DFT results

A free-standing 2D crystal of platinum diselenide was studied in DFT-LDA, where its CBM depth below vacuum equals 4.30 eV.
Within DFT (PBEsol), GaAlO3 in No. 161 is found to have an average volume per atom of 9.1 Å³ per atom.
Bi7As3 in No. 8 (-3% equibiaxial strain in (010), other strain components zero) was studied in DFT (PBE), where its mean nearest-neighbour distance equals 2.851 Å, its distance from bismuth to the closest atom in its first coordination shell equals 2.788 Å and its longest center-to-vertex distance in the Bi coordination polyhedron equals 3.429 Å.
Zn4SSe3 in No. 25 (external pressure of 4 GPa) was studied in rev-vdW-DF2, where its cell parameter a equals 3.540 Å, its b equals 3.583 Å, its unit-cell edge length c equals 11.90 Å, its mass density equals 5.837 g/cc, its mean nearest-neighbour distance equals 2.498 Å and its distance from selenium to the closest atom in its first coordination shell equals 2.536 Å.
AgAlNCl in No. 160 was studied in PBE+D3(BJ), where its density of states within about 0.2 eV of the Fermi energy equals 0.434 states/eV per atom.
Li2TaNbO6 in No. 148 (external pressure of 6 GPa) was studied in HSE06@PBE, where its calculated energy gap equals 4.93 eV.
Within GFN1-xTB (tight binding), SnSi3 in No. 115 is found to have a K_0 of 80 GPa.
fluorite-type silica was studied in rSCAN (remark: doubtful: it includes the strain energy of another functional's geometry), where its total energy with respect to the Imma structure equals 1320 meV atom⁻¹.
alpha-cristobalite-like CO2 in P41212 (+1.5% uniaxial strain along [001], other dimensions held) was studied in DFT (PBE), where its m_e* equals 1.01 m_0.
Within PET-OMat-S (machine-learned potential), LuNiFeO4 in R3m is found to have a C44 of 67.21 GPa.
InAlO3 in No. 194 was studied in DFT (PBE), where its average volume per atom equals 11.2 Å³ per atom.
Within revPBE, lithium manganese(III) oxide in No. 13 is found to have a maximum local spin moment of 3.417 μ_B. As measured, LiMnO2 (Pmmn) has an ordered moment of 3.69 μB (for Mn, at 11 K, by neutron diffraction, on a powder).
In4P3Sb in No. 38 was studied in HSE06 hybrid DFT (remark: doubtful: the step to a band edge, which was taken from another method's bands, may not hold here), where its calculated energy gap equals 0.00 eV.
matlockite-type BaFI in P4/nmm (+1.6% uniaxial strain along [100], other dimensions held) was studied in DFT (PBEsol), where its strain-induced change in total energy equals 1.010 meV atom⁻¹ and its stress along the uniaxial loading direction (positive for tension) equals 0.925 GPa.
Within HSE03, BaCaZr2O6 in No. 225 is found to have a calculated minimum direct band gap of 4.526 eV.
Cu2H2OS in No. 6 (+0.8% (001) biaxial strain) was studied in DFT (PBE), where its lowest zone-center optical phonon frequency (negative if imaginary) equals -54.44 cm-1.